| crystal | symmetry | case | method | remark | result | lab value |
|---|---|---|---|---|---|---|
| nickel | - | - | DFT-PBE | - | mean density of states in a window of roughly ±0.2 eV centred on EF 1.673 states/eV per atom; Fermi-surface average of vF 2.822 10⁵ m/s; spin polarisation in the vicinity of the Fermi level -78.99 %; maximum local spin moment 0.656 Bohr magnetons | ordered moment 0.6 μB (fcc, for Ni, 0 K, neutron diffraction) |
| InAl2 | I4/mmm | - | PBE+D3(BJ) | - | mean density of states in a window of roughly ±0.2 eV centred on EF 0.415 states/eV per atom; Fermi-surface average of vF 12.16 10⁵ m/s | - |
| Au2ClBr | No. 166 | - | r²SCAN+SOC | - | mean density of states in a window of roughly ±0.2 eV centred on EF 0.259 states/eV per atom; Fermi-surface average of vF 3.819 10⁵ m/s | - |
| MoIrCoNi | No. 47 | - | TPSS | - | mean density of states in a window of roughly ±0.2 eV centred on EF 1.096 states/eV per atom; Fermi-surface average of vF 2.378 10⁵ m/s | - |
| Pb3ZrTi2O9 | No. 99 | +1% [001] uniaxial strain | DFT (LDA) | - | me* 0.77 mₑ | - |
| Mo6PbSe4S4 | No. 2 | (001) plane strained biaxially by +0.5% | GFN1-xTB (tight binding) | - | volume 21.1 A^3/atom | - |
| Mg3CdZn2Te6 | No. 6 | - | mBJ | - | me* 0.20 mₑ | - |
| SnSi5Ge6 | Pmm2 | +0.75% uniaxial strain along [010] | DFT (LDA) | - | calculated bandgap energy 0.16 eV | - |
| CsO | Immm | +3% uniaxial strain along [001] | DFT-PBEsol | - | lowest Γ-point phonon frequency excluding acoustic modes (imaginary reported as negative) 70.34 cm-1; ⟨ε∞⟩ 3.263; long-wavelength refractive index n∞ averaged over polarisation directions 1.806 | - |
| CuGaAsCl | No. 160 | - | PBE+D3(BJ) | - | Fermi-surface average of vF 3.856 10⁵ m/s | - |
| alpha-manganese sulfide | No. 225 | - | SevenNet-l3i5 (machine-learned potential) | not the ground state | volume 16.8 A^3/atom | volume 17.82 Å³/atom (diffraction) |
| WGeSi | No. 107 | under 12 GPa | DFT (r2SCAN) | - | relative change in volume ΔV/V0 -4.982 % | - |
| TlCu4Se3 | No. 123 | -1% [001] uniaxial strain | DFT (LDA) | - | mean density of states in a window of roughly ±0.2 eV centred on EF 0.320 states/eV per atom; energy relative to the unstrained structure 0.296 meV atom⁻¹; longitudinal stress in uniaxial tension (+) or compression (−) -0.396 GPa | - |
| InScZnO4 | No. 160 | under 12 GPa | MACE-MPA-0 (machine-learned potential) | - | volume 12.1 A^3/atom | - |
| HfNbC2 | No. 187 | - | DFT-PBE | without LO-TO splitting | highest optical phonon frequency at Γ 656 cm-1 | - |
| Zr2Ti2VN5 | No. 160 | - | PET-OMat-S (machine-learned potential) | - | volume 10.5 A^3/atom | - |